First-principles data

Task: estimate the r2SCAN result for SrGaSi [P63/mmc].
Answer: V/N 24 Å³ per atom

Task: estimate the r2SCAN result for V3Fe3H [P4/mmm].
Answer: V/N 11 Å³ per atom

Q: What does r2SCAN give for BiCs3S4 [R3c]?
A: The V/N is 38 Å³ per atom.

Q: What does r²SCAN+rVV10 give for tin(II) iodide [P-3m1]?
A: The V/N is 41 Å³ per atom.

Q: What does r2SCAN give for MgGa2 [I4/mmm]?
A: The V/N is 18 Å³ per atom.
Experimentally, MgGa2 (P63/mmc) has a volume of 19.01 Å³/atom (diffraction).

Task: estimate the r2SCAN result for cubic perovskite CsCaF3 [Pm-3m].
Answer: V/N 18 Å³ per atom

Task: estimate the PBEsol result for Al4CaNa [F-43m].
Answer: V/N 21 Å³ per atom

Task: estimate the r²SCAN+D4 result for ZrCl3 [P63/mcm].
Answer: V/N 27 Å³ per atom
Measurements on ZrCl3 (C2/m) find a volume of 40.84 Å³/atom (diffraction).

Q: What does HSE06 give for YZn2SbO6 [R3]?
A: The V/N is 12 Å³ per atom.

Q: What does r2SCAN give for ZnAu2Cs [R-3m]?
A: The V/N is 30 Å³ per atom.

Q: What does r2SCAN give for Sn2Ca [Cmcm]?
A: The V/N is 28 Å³ per atom.

Task: estimate the r²SCAN+rVV10 result for TlC2O2 [C2/m].
Answer: V/N 15 Å³ per atom

Task: estimate the r²SCAN+rVV10 result for LaLi3Sb2 [P-3m1].
Answer: V/N 23 Å³ per atom

Task: estimate the r²SCAN+D4 result for AlTeBr3Cl4 [P-3].
Answer: V/N 32 Å³ per atom

Task: estimate the r²SCAN+U+rVV10 result for CdI2-type nickel dioxide.
Answer: V/N 10 Å³ per atom

Q: What does r2SCAN give for YPtAs [P63/mmc]?
A: The V/N is 20 Å³ per atom.

Task: estimate the r²SCAN+U result for CrLiNa2F6 [Fm-3m].
Answer: V/N 11 Å³ per atom

Q: What does r2SCAN give for Ruddlesden–Popper Zr2Ba3O7?
A: The V/N is 16 Å³ per atom.

Task: estimate the HSE06+D3 result for wurtzite GeSi.
Answer: V/N 21 Å³ per atom

Task: estimate the PBEsol result for TiMgNaRbO4 [I-4].
Answer: V/N 15 Å³ per atom

Task: estimate the r2SCAN result for NaBO2 [Pnma].
Answer: V/N 11 Å³ per atom
Experimentally, NaBO2 (R-3c) has a volume of 11.08 Å³/atom (diffraction).

Q: What does r2SCAN give for cesium niobate [C2/m]?
A: The V/N is 18 Å³ per atom.
In the lab, CsNbO3 (P21/c) shows a volume of 18.67 Å³/atom (diffraction).

Q: What does r2SCAN give for KNb3S6 [P-3m1]?
A: The V/N is 24 Å³ per atom.

Q: What does HSE06 give for ε-gallium selenide?
A: The V/N is 27 Å³ per atom.
In experiments on it, the volume is 24.14 Å³/atom (diffraction).

Task: estimate the r2SCAN result for InAc3O6 [R-3].
Answer: V/N 18 Å³ per atom

Q: What does r²SCAN+rVV10 give for Li2SeI6 [C2/m]?
A: The V/N is 36 Å³ per atom.

Task: estimate the PBEsol result for scheelite samarium vanadate.
Answer: V/N 12 Å³ per atom
When SmVO4 (I41/amd) is measured, the volume is 13.89 Å³/atom (diffraction).

Task: estimate the vdW-DF3-opt2 result for Mo2NbTl3S6 [P-62m].
Answer: V/N 21 Å³ per atom

Task: estimate the HSE06 result for Ga3InO6 [R3].
Answer: V/N 10 Å³ per atom

Task: estimate the HSE06 result for half-Heusler CuMgSb [F-43m].
Answer: V/N 20 Å³ per atom
Experiment gives it a volume of 19.55 Å³/atom (diffraction).

Task: estimate the r2SCAN result for AgTe2 [Pnnm].
Answer: V/N 29 Å³ per atom

Task: estimate the PBE result for GaRh2La [Cmcm].
Answer: V/N 19 Å³ per atom